Calculated properties

r²SCAN gives InGa2N2As [P3m1, #156] (+1.2% biaxial strain parallel to (10-10)) a cell length c of 8.953 angstrom, a mass density of 5.994 g cm⁻³, a nearest-neighbor distance averaged over all atoms of 2.051 angstrom, a shortest N–neighbor distance in the first coordination shell of 1.939 angstrom, a first-shell N bond distance (max.) of 2.190 angstrom and a strain perpendicular to the (10-10) plane of -0.899 %.
r²SCAN gives NaZnSeH [R-3m, #166] (+0.75% biaxial strain parallel to (11-20)) a cell length c of 32.55 angstrom, a mass density of 3.788 g cm⁻³, a nearest-neighbor distance averaged over all atoms of 2.108 angstrom, a shortest Se–neighbor distance in the first coordination shell of 2.484 angstrom, a first-shell Se bond distance (max.) of 2.491 angstrom and a strain perpendicular to the (11-20) plane of -0.420 %.
HSE06 predicts that Cd2Zn4S3Se3 [P3m1] (+0.5% biaxial strain in the (10-10) plane) has a cell length c of 20.12 angstrom, a mass density of 4.836 g cm⁻³, a nearest-neighbor distance averaged over all atoms of 2.442 angstrom, a shortest Zn–neighbor distance in the first coordination shell of 2.355 angstrom, a first-shell Zn bond distance (max.) of 2.475 angstrom and a strain perpendicular to the (10-10) plane of -0.448 %.
r²SCAN predicts that MgLi2SiTe4 [I-42m, #121] (-1% strain applied along the [100] axis) has a cell length c of 12.66 angstrom, a mass density of 3.949 g cm⁻³, a nearest-neighbor distance averaged over all atoms of 2.616 angstrom, a shortest Li–neighbor distance in the first coordination shell of 2.729 angstrom, a first-shell Li bond distance (max.) of 2.731 angstrom and an average Poisson strain of 0.405 %.
HSE06 gives NaLi3B2F10 [C2/m, #12] (+1% biaxial strain parallel to (001)) (remark: doubtful: two programs disagree under PBEsol) a cell length c of 5.546 angstrom.
r²SCAN gives tetragonal PbTiO3 [P4mm] (remark: doubtful: two programs disagree under PBEsol) a cell length c of 4.486 angstrom. When it is measured, a = 3.902, c = 4.143 Å (tetragonal perovskite).
r²SCAN+rVV10 predicts that MnTe2 [P63/mmc] (remark: not the ground state; doubtful) has a cell length c of 12.47 angstrom.
r²SCAN predicts that the magnesium cadmium oxide Mg2CdO3 [P-3m1, #164] (-1.6% biaxial strain parallel to (10-10)) has a cell length c of 7.588 angstrom, a mass density of 5.604 g cm⁻³, a nearest-neighbor distance averaged over all atoms of 2.129 angstrom, a shortest Cd–neighbor distance in the first coordination shell of 2.311 angstrom, a first-shell Cd bond distance (max.) of 2.327 angstrom and a strain perpendicular to the (10-10) plane of 1.102 %.
HSE06 predicts that the beryllium cadmium zinc sulfide Be2CdZn2S5 [R3m, #160] (+1% biaxial strain parallel to (11-20)) has a cell length c of 46.96 angstrom, a mass density of 3.712 g cm⁻³, a nearest-neighbor distance averaged over all atoms of 2.226 angstrom, a shortest Be–neighbor distance in the first coordination shell of 2.082 angstrom, a first-shell Be bond distance (max.) of 2.272 angstrom and a strain perpendicular to the (11-20) plane of -0.749 %.
r²SCAN gives 3R delafossite YCuO2 (-1% strain applied along the [11-20] axis) a cell length c of 17.04 angstrom, a mass density of 5.027 g cm⁻³, a nearest-neighbor distance averaged over all atoms of 1.926 angstrom, a shortest Y–neighbor distance in the first coordination shell of 2.276 angstrom, a first-shell Y bond distance (max.) of 2.285 angstrom and an average Poisson strain of 0.243 %. In experiments on unstrained YCuO2 (3-layer polytype, R-3m), a = 3.53, c = 17.13 Å (powder).
r²SCAN predicts that wurtzite ZnTe [P6_3mc, #186] (-2.4% biaxial strain parallel to (10-10)) has a cell length c of 6.930 angstrom, a mass density of 5.777 g cm⁻³, a nearest-neighbor distance averaged over all atoms of 2.613 angstrom, a shortest Zn–neighbor distance in the first coordination shell of 2.613 angstrom, a first-shell Zn bond distance (max.) of 2.639 angstrom and a strain perpendicular to the (10-10) plane of 1.846 %. Experimentally, unstrained ZnTe (F-43m) has a density of 5.51 g/cm³ (300 K). Experimentally, unstrained ZnTe (hexagonal high-temperature form, P63mc) has a = 4.31, c = 7.09 Å (high-temperature form, above 430 C).
r²SCAN predicts that V2Sn [I4/mmm] (-2% biaxial strain in the (100) plane) has a cell length c of 8.701 angstrom, a mass density of 7.947 g cm⁻³, a nearest-neighbor distance averaged over all atoms of 2.633 angstrom, a shortest Sn–neighbor distance in the first coordination shell of 2.751 angstrom, a first-shell Sn bond distance (max.) of 2.804 angstrom and a strain perpendicular to the (100) plane of 2.127 %.
r²SCAN predicts that KSr2O6I [R-3, #148] (+1.5% biaxial strain parallel to (11-20)) has a cell length c of 14.36 angstrom.
r²SCAN gives the Pt-Pd-Mn compound PtPd3Mn4 [I4/mmm, #139] (-1.2% strain applied along the [100] axis) a cell length c of 14.30 angstrom, a mass density of 10.31 g cm⁻³, a nearest-neighbor distance averaged over all atoms of 2.695 angstrom, a shortest Mn–neighbor distance in the first coordination shell of 2.695 angstrom, a first-shell Mn bond distance (max.) of 2.876 angstrom and an average Poisson strain of 0.396 %.
r²SCAN+D3(BJ) gives NbBSe [R-3m, #166] (-0.75% strain applied along the [1-100] axis) a cell length c of 29.70 angstrom, a mass density of 6.789 g cm⁻³, a nearest-neighbor distance averaged over all atoms of 2.285 angstrom, a shortest Nb–neighbor distance in the first coordination shell of 2.421 angstrom, a first-shell Nb bond distance (max.) of 2.585 angstrom and an average Poisson strain of 0.149 %.
r²SCAN gives tetragonal SiS2 [I-42d] (+0.8% biaxial strain in the (100) plane) a cell length c of 8.764 angstrom, a mass density of 2.264 g cm⁻³, a nearest-neighbor distance averaged over all atoms of 2.138 angstrom, a shortest Si–neighbor distance in the first coordination shell of 2.137 angstrom, a first-shell Si bond distance (max.) of 2.140 angstrom and a strain perpendicular to the (100) plane of -0.349 %. As measured, unstrained SiS2 (I-42d) has a = 5.42, c = 8.718 Å (diffraction). As measured, unstrained SiS2 (orthorhombic, Ibam) has a density of 2.02 g/cm³.
r²SCAN gives MgAl2GeN4 [I-42m, #121] (+1.5% biaxial strain parallel to (100)) a cell length c of 8.851 angstrom, a mass density of 3.843 g cm⁻³, a nearest-neighbor distance averaged over all atoms of 1.909 angstrom, a shortest N–neighbor distance in the first coordination shell of 1.879 angstrom, a first-shell N bond distance (max.) of 2.063 angstrom and a strain perpendicular to the (100) plane of -1.617 %.
r²SCAN gives Cu3AsTe4 [I-42m, #121] (+2% strain applied along the [100] axis) a cell length c of 11.75 angstrom, a mass density of 6.048 g cm⁻³, a nearest-neighbor distance averaged over all atoms of 2.565 angstrom, a shortest Cu–neighbor distance in the first coordination shell of 2.542 angstrom, a first-shell Cu bond distance (max.) of 2.568 angstrom and an average Poisson strain of -0.745 %.
r²SCAN gives Y2LuAlO6 [R-3] (-1% biaxial strain in the (10-10) plane) a cell length c of 13.20 angstrom, a mass density of 6.632 g cm⁻³, a nearest-neighbor distance averaged over all atoms of 1.999 angstrom, a shortest Lu–neighbor distance in the first coordination shell of 2.170 angstrom, a first-shell Lu bond distance (max.) of 2.185 angstrom and a strain perpendicular to the (10-10) plane of 0.578 %.
HSE06 predicts that the cesium osmium fluoride CsOsF6 [R-3, #148] (+3% strain applied along the [1-100] axis) has a cell length c of 8.238 angstrom, a mass density of 4.528 g cm⁻³ and a nearest-neighbor distance averaged over all atoms of 2.044 angstrom. In experiments on unstrained CsOsF6 (R-3), c = 8.12 Å (powder XRD).
r²SCAN gives the tungsten telluride W3Te4 [P6_3/m, #176] (-3% strain applied along the [1-100] axis) a cell length c of 3.554 angstrom, a mass density of 10.42 g cm⁻³, a nearest-neighbor distance averaged over all atoms of 2.732 angstrom, a shortest Te–neighbor distance in the first coordination shell of 2.723 angstrom, a first-shell Te bond distance (max.) of 3.148 angstrom and an average Poisson strain of 0.873 %.
r²SCAN gives Ba2Zn2AsSbF2 [P4mm, #99] (-0.5% strain applied along the [100] axis) a cell length c of 9.736 angstrom, a mass density of 5.836 g cm⁻³, a nearest-neighbor distance averaged over all atoms of 2.638 angstrom, a shortest F–neighbor distance in the first coordination shell of 2.631 angstrom, a first-shell F bond distance (max.) of 2.656 angstrom and an average Poisson strain of 0.142 %.
r²SCAN gives ScAl2N3 [I-4m2] (-1.5% uniaxial strain along [100]) a cell length c of 13.83 angstrom, a mass density of 3.359 g cm⁻³, a nearest-neighbor distance averaged over all atoms of 1.935 angstrom, a shortest N–neighbor distance in the first coordination shell of 1.904 angstrom, a first-shell N bond distance (max.) of 2.074 angstrom and an average Poisson strain of 0.383 %.
r²SCAN gives tetragonal SrCuO2 (+2.25% strain applied along the [100] axis) a cell length c of 3.440 angstrom, a mass density of 5.723 g cm⁻³, a nearest-neighbor distance averaged over all atoms of 2.114 angstrom, a shortest Cu–neighbor distance in the first coordination shell of 1.934 angstrom, a first-shell Cu bond distance (max.) of 1.997 angstrom and an average Poisson strain of -0.614 %. As measured, unstrained SrCuO2 (Cmcm) has a density of 5.32 g/cm³ (single crystal, X-ray density). As measured, unstrained SrCuO2 (P4/mmm) has a = 3.926, c = 3.432 Å (powder).